| Compound | Symmetry | System | Method | Remark | Result | measured |
|---|---|---|---|---|---|---|
| kesterite Ag2ZnSiSe4 | - | uniaxial strain ∥ [100]: +2%, transverse dimensions constant | PBE | doubtful | hole eff. mass (directional harmonic avg.) 0.891 mₑ | - |
| AgCuCl2 | P3m1 | -2.4% (0001) biaxial strain | PBE0 | - | calculated bandgap energy 2.7 eV | - |
| α-GeSe | Pnma | - | rev-vdW-DF2 | - | total energy with respect to the NaCl-type structure -3.26 meV per atom | - |
| beryllium dichloride | P-3m1 | uniaxial strain ∥ [1-100]: +1.6%, transverse dimensions constant | HSE06@PBE | - | calculated bandgap energy 7.2 eV | - |
| PbCdSe2O6 | Pm | - | PBE0@PBE | - | calculated bandgap energy 4.8 eV | - |
| α-quartz silicon(IV) oxide | P3221 | ε_[0001] = +2%, uniaxial | GLLB-SC | - | average electron effective mass 0.55 mₑ | SiO2 (amorphous): electron mass 0.5 m_e (film, tunnelling effective mass, thermally grown thin oxide, Fowler-Nordheim tunnelling) |
| KMnF3 | P4/mmm | - | PBEsol | - | density 3.458 g/cc; mean nearest-neighbor separation 2.257 Å; length of lattice vector a 4.175 Å; c 4.162 Å; average distance from the Mn site to its 6 nearest neighbors 2.085 Å | KMnF3 (perovskite, Pm-3m): density 3.38 g/cm³ (X-ray density) |
| AuSbS2 | C2/m | - | PBE | - | V/N 22 A^3/atom | - |
| ordered InP0.8Sb0.2 | R3m | (11-20) plane strained biaxially by +2%, remaining dimensions unchanged | PET-OMat-S (machine-learned potential) | - | energy relative to the unstrained structure 8.474 meV per atom; average in-plane stress (σxx + σyy)/2 (tensile > 0) 2.264 GPa | - |
| Al2PAs | P3m1 | on the lattice of Ga2PAs | PBE | without LO-TO splitting | highest Γ-point phonon frequency 426 cm^-1 | - |
| SnHfO4 | P-421m | +3% uniaxial strain along [110], other dimensions held | PBEsol | - | hole eff. mass (directional harmonic avg.) 1.740 mₑ; energy relative to the unstrained structure 12.93 meV per atom; axial stress under uniaxial loading (tensile positive) 11.22 GPa | - |
| NbMoS4 | P-6m2 | +1.5% (0001) biaxial strain | PBE+D3(BJ) | - | strain perpendicular to the (0001) plane -0.328 % | - |
| TaMo3S6Te2 | P-6m2 | - | LDA | - | mean density of states in a window of roughly ±0.4 eV centred on EF 0.232 states/eV per atom | - |
| TaSb2VO10 | Amm2 | +2.25% biaxial strain in the (010) plane, other dimensions held | PBEsol | - | average in-plane stress (σxx + σyy)/2 (tensile > 0) 4.783 GPa | - |
| rutile hafnium(IV) oxide | P42/mnm | -3% (001) biaxial strain | PBE | - | V/N 12 A^3/atom | unstrained HfO2 (P21/c): volume 11.53 Å³/atom (diffraction) |
| CdZnSe2 | P-4m2 | +3% biaxial strain in the (001) plane | LDA | - | average electron effective mass 0.05 mₑ | - |